According to r2SCAN0, Sr$_{7}$LuZr$_{8}$(BO$_{3}$)$_{16}$ [P1, No. 1] has a D$_{calc}$ of 4.28 g cm⁻³ and an energy relative to the most stable decomposition products of 39 meV per atom.

At the r²SCAN level, eta6-Cu$_{5}$Sn$_{4}$ shows a V/N of 17 Å³ per atom.

At the r²SCAN level, PdAl31O48 [R3] shows a bulk modulus K of 254 GPa.

At the r²SCAN level, HfNbAlC [P-3m1] shows a magnetic moment per atom of 0.0 μB/atom.

At the HSE level, LaFeTeO$_{6}$ [P$\bar{3}$1c, No. 163] shows a magnetic moment per atom of 0.0 μB/atom.

According to GGA-PBEsol, ScS [P6$_{3}$/mmc, No. 194] has a calculated band gap of 0.0 eV. Measurements on ScS (Fm-3m) find a band gap of 0 eV (metallic, no gap).

At the HSE level, ordered Mg$_{0.75}$Cd$_{0.25}$S [P$\bar{4}$3m, No. 215] shows a calculated minimum direct band gap of 3.77 eV, a D$_{calc}$ of 2.79 g cm⁻³ and an energy relative to the most stable decomposition products of 17 meV per atom.

According to r²SCAN, CoPd [Cmcm] has a maximum atomic magnetic moment μ$_{max}$ of 2.20 μ_B, a saturation magnetisation μ_0M_s of 1.06 T, a magnitude of the spin polarization at the Fermi level of 60 % and an E(lowest non-FM order) − E(FM) of 57 meV per magnetic atom. In experiments on CoPd (alloy, Fm-3m), the ordered moment is 2 μB (for Co, neutron diffuse scattering). In experiments on CoPd (phase not stated), the saturation moment per atom is 1.16 μB.